First-principles data

As2 Co1 (Pnnm, orthorhombic) by derived from a Pourbaix diagram (r2SCAN, with tabulated energies of ions and oxides) => max. ΔG_pbx per Co atom (pH 0, −0.2 to 0.2 V) 1.4 eV
CoSe2 (Pnma) by derived from a Pourbaix diagram (r2SCAN, with tabulated energies of ions and oxides) => max. ΔG_pbx per Co atom (pH 0, −0.2 to 0.2 V) 0.74 eV